r2SCAN run on SrNiAuCd [R3m], +4.5% biaxial strain in the (11-20) plane finished: lattice constant a = 4.654 Å, lattice constant c = 16.45 Å, density = 7.686 g/cm³, mean distance to the nearest neighbour = 2.726 Å, shortest distance from Sr to its first shell of neighbours = 3.036 Å, longest distance from Sr to its first shell of neighbours = 3.822 Å
DSH run on ordered Sc₀.₇₅In₀.₂₅N [Cmmm, No. 65] finished: computed band gap = 2.05 eV
r2SCAN+rVV10 run on Se5 Sn1 Te1 W2 [Cm, No. 8] finished: formation energy = -0.29 eV per atom
HSE06 run on Mg3CdHg2S6 [C2/m] finished: lowest optical phonon at the zone centre (negative if imaginary) = 44.92 cm⁻¹
r2SCAN run on intermetallic Fe₅Ir [C2/m, No. 12] (remark: without LO-TO splitting) finished: highest zone-center phonon frequency = 323 cm⁻¹
PBEsol run on Ba2 Cu1 F2 O2 [I4/mmm, No. 139], [110]–[001] shear strain: +5.4% finished: lowest optical phonon at the zone centre (negative if imaginary) = 82.35 cm⁻¹
HSE06 run on intermetallic Ti₃Zn₂Ga [P4/mmm, No. 123], biaxially strained by +1.5% in the (001) plane, cell otherwise fixed finished: computed band gap = 0.00 eV
HISS run on SrCdF₄ (strontium cadmium fluoride) [I4₁/a, No. 88] finished: computed band gap = 7.71 eV
PBEsol run on intermetallic SrTiPt₂Ga [I-4m2, No. 119], -0.5% equibiaxial strain in (001) finished: volume = 19.6 Å³ per atom
PBEsol run on Pb₂HgSn₃Se₆ (lead mercury tin selenide) [C2/m, No. 12] (remark: without LO-TO splitting) finished: highest zone-center phonon frequency = 152 cm⁻¹
r2SCAN run on Ba1 F6 Si1 [Fm-3m, No. 225] finished: mean electronic relative permittivity = 1.747, long-wavelength refractive index (mean over directions) = 1.322, birefringence (extraordinary less ordinary index) = 0.000
PBEsol run on MgHg3S4 [P-4m2] (remark: doubtful) finished: lattice thermal conductivity along the c axis at 300 K = 0.940 W/(m K)
r2SCAN run on CsKAuP (cesium potassium gold phosphide) [P2₁/m, No. 11], at p = 1 GPa finished: longest distance from Au to its first shell of neighbours = 2.401 Å, change in volume = -4.187 %
PBEsol run on orthorhombic Cu₂ZnSiS₄ (remark: without LO-TO splitting) finished: highest zone-center phonon frequency = 510 cm⁻¹
HSE06 run on Ba4 Se3 Sr2 Te3 [P-1, No. 2] finished: computed band gap = 2.45 eV
PBEsol run on ZrTiTa4Mo6 [C2/m] finished: volume = 16.4 Å³ per atom
PBEsol run on ordered CdSiAs₀.₅P₁.₅ [C2, No. 5] finished: transverse speed of sound in a polycrystal = 2.972 km/s, elastic Debye temperature = 354.8 K
r2SCAN+SOC run on As1 Au1 Si1 [R3m, No. 160] finished: hole mass (harmonic mean over directions) = 0.259 m_e
r2SCAN+D3(BJ) run on ordered AuSI₀.₇₅Br₀.₂₅ [P1, No. 1] finished: mean distance from I to its nearest neighbour = 2.646 Å
HSE06 run on Ac1 Br1 S1 [P4/nmm, No. 129] finished: bulk modulus = 48 GPa
HSE06 run on MnAg₂AuS₄ (manganese silver gold sulfide) [I-42m, No. 121] finished: volume = 22.2 Å³ per atom
r2SCAN+D3(BJ) run on ordered In₀.₅Al₀.₅S₀.₅Se₀.₅ [Pm, No. 6] (remark: without LO-TO splitting) finished: highest zone-center phonon frequency = 444 cm⁻¹
r2SCAN run on Ag₂Cu₂TiTe₄ (silver copper titanium telluride) [I-42m, No. 121] finished: lowest optical phonon at the zone centre (negative if imaginary) = 45.13 cm⁻¹
r2SCAN run on YCd2AsO6 [R3] finished: lowest optical phonon at the zone centre (negative if imaginary) = 80.87 cm⁻¹, mean electronic relative permittivity = 4.315, long-wavelength refractive index (mean over directions) = 2.077, birefringence (extraordinary less ordinary index) = -0.055
PBEsol run on Cd1 Se2 Sn2 Te1 [P3m1, No. 156] finished: volume = 26.5 Å³ per atom
r2SCAN+D3(BJ) run on Br4 C6 O6 Ru2 [C2/m, No. 12], at p = 2 GPa (remark: without LO-TO splitting) finished: highest zone-center phonon frequency = 2187 cm⁻¹
PET-OMat-S (machine-learned potential) run on Cs₂NiF₅ (cesium nickel fluoride) [P4/mmm, No. 123], uniaxial ε_[001] = -3.6%, ε_⊥ = 0 finished: highest zone-centre vibration of the computed cell = 542.9 cm⁻¹
HISS run on alpha′-Ag3In [Pm-3m], +2.25% shear strain between [001] and [110] finished: computed band gap = 0.00 eV
r2SCAN+D3(BJ)-ATM run on AgTaO₃ (silver tantalum oxide) [R-3c, No. 167] finished: mean electronic relative permittivity = 5.938, long-wavelength refractive index (mean over directions) = 2.437, birefringence (extraordinary less ordinary index) = -0.004
r2SCAN+rVV10+SOC run on OsO₄ (osmium oxide) [I-42m, No. 121] finished: volume = 15.0 Å³ per atom [observed: OsO4 (C2): volume = 16.43 Å³/atom (diffraction)]
PET-OMAD-S (machine-learned potential) run on intermetallic TiRh₂ [Cmmm, No. 65], biaxially strained by +1% in the (001) plane, cell otherwise fixed finished: lowest optical phonon at the zone centre (negative if imaginary) = 103.4 cm⁻¹
PET-MAD-S 1.6 (machine-learned potential) run on La4Hf [R-3m], at 2 GPa finished: volume = 30.4 Å³ per atom